DFT results

1. In2Ga3N2As3 in Imm2: PBEsol B0 87 GPa
2. Fe1 O1 in Cmc2_1, in the unit cell of MnO: OFR2 highest spin moment of any atom 3.247 μB [lab value: Fe1 O1 (Fm-3m): ordered moment 4.03 μB (for Fe, for the composition Fe₀.₉₉O, at 8 K, by neutron diffraction, on a powder)]
3. GeSi7 in Amm2: r²SCAN a-axis length 3.867 angstrom, cell parameter along the b axis 7.734 angstrom, lattice parameter c 10.94 angstrom, ρ_calc 2.734 g/cc, average distance from each atom to its closest neighbor 2.360 angstrom
4. Sb1 Sc2 Te1 in R3m: PBEsol c13 52.53 GPa, c33 121.5 GPa, c44 51.84 GPa, direction-averaged Drude plasma frequency 2.900 eV, Drude plasma frequency for light polarized in the basal plane 3.250 eV, ωp ∥ c 2.024 eV
5. Hf1 O8 Ti1 Zr2 in P-42m, +0.5% equibiaxial strain in (100): r²SCAN (remark: without LO-TO splitting) highest Γ-point phonon frequency 741 1/cm
6. Cl1 La1 Se1 in Pnma, in the unit cell of LaTeCl: DD-r²SCANH calculated band gap Eg 3.01 eV
7. Pd7 Zn1 in I4/mmm: PBEsol (remark: without LO-TO splitting) highest Γ-point phonon frequency 232 1/cm
8. As1 Ga4 N1 P2 in Pmm2: r²SCAN+rVV10+SOC atomic volume 18.1 Å³/atom
9. Pb2 S3 Se3 Zr1 in P3m1: HSE06+D3(BJ) calculated smallest valence-to-conduction band gap at the same k-point 0.670 eV
10. Al1 Ca1 N3 Si1 in P2_1: HSE06 atomic volume 11.7 Å³/atom
11. wurtzite InN in P63mc, +4.5% shear strain between [1-100] and [0001]: PET-OMat-S (machine-learned potential) energy difference ΔE with respect to the unstrained lattice 5.177 meV per atom, shearing stress 2.244 GPa
12. rock-salt InTe, +4.5% shear deformation between [001] and [110]: SevenNet-l3i5 (machine-learned potential) lowest zone-center optical phonon frequency (negative if imaginary) 85.14 1/cm